First-principles data

Mg2Hg3Te5 (I-4m2) was studied in HSE06 hybrid DFT, where its theoretical band gap equals 1.04 eV.
Zr4CrC2N3 (I4mm) was studied in HSE06 hybrid DFT (remark: not the ground state), where its theoretical band gap equals 0.00 eV.
BaZrAs2 (P63/mmc) was studied in HSE06 hybrid DFT, where its theoretical band gap equals 0.00 eV.
PtF2 (P42/mnm) was studied in AM05 (remark: doubtful: a missing or small moment may come from starting with too little spin, or none), where its theoretical band gap equals 0.00 eV.
Zr3TiSe8 (Cmmm) (+1.5% uniaxial strain along [010]) was studied in HSE06 hybrid DFT, where its theoretical band gap equals 0.51 eV.
Within HSE06+D3(BJ), ZrV3S5Te3 (P3m1) is found to have a theoretical band gap of 0.00 eV.
Within HSE06 hybrid DFT, In3GaSb4 (I-42m) (+1% uniaxial strain along [110]) is found to have a theoretical band gap of 0.26 eV.
WCrCo6 (Pmm2) was studied in PBEsol+DMFT, where its theoretical band gap equals 0.00 eV.
Within PBEsol+DMFT, Ti2VTe4 (P-1) (+0.8% biaxial strain in the (001) plane) is found to have a theoretical band gap of 0.00 eV.
Within HSE06 hybrid DFT, LaMnSbO6 (P312) is found to have a theoretical band gap of 4.11 eV.
BeHg5S4Te2 (P3m1) (on the lattice of BeCd5S4Te2) was studied in r2SCAN meta-GGA, where its theoretical band gap equals 0.00 eV.
Within DD-r²SCANH, LaYSiN2O2 (P3m1) is found to have a theoretical band gap of 2.68 eV.
Within HSE06 hybrid DFT, MgCd3Se2Te2 (Cmmm) is found to have a theoretical band gap of 0.00 eV.
Mg3S2Te (P63mc) was studied in HSE06 hybrid DFT, where its theoretical band gap equals 2.33 eV.
ScIn2SiS2 (C2/c) was studied in r2SCAN meta-GGA, where its theoretical band gap equals 0.00 eV.
Pd3NiAu2 (P4/mmm) (spins alternating (110) planes) was studied in r2SCAN meta-GGA, where its theoretical band gap equals 0.00 eV.
Pb3CdSSe3 (Cm) was studied in HSE06 hybrid DFT, where its theoretical band gap equals 1.24 eV.
La2BiTe (Pmmn) was studied in r²SCAN+SOC, where its theoretical band gap equals 0.00 eV.
Mo2VReTe8 (Imm2) (-2% biaxial strain in the (010) plane) was studied in evGW@r²SCAN, where its theoretical band gap equals 1.00 eV.
Hf3ZrO8 (Amm2) (+2% biaxial strain in the (001) plane) was studied in HISS, where its theoretical band gap equals 6.62 eV.
CaZn2Si2 (I4/mmm) (on the lattice of CaAu2Si2) was studied in DFT (PBEsol), where its theoretical band gap equals 0.00 eV.
Measurements on unstrained CuInS2 (I-42d) find a band gap of 1.56 eV (powder, optical transmission). CuAu-ordered CuInS2 (+1.6% biaxial strain in the (001) plane) was studied in HSE06 hybrid DFT, where its theoretical band gap equals 1.12 eV.
GeO (Cmce) was studied in WC, where its theoretical band gap equals 1.80 eV.
MgHfNi4 (F-43m) (-3.6% biaxial strain in the (001) plane) was studied in PBEsol+DMFT, where its theoretical band gap equals 0.00 eV.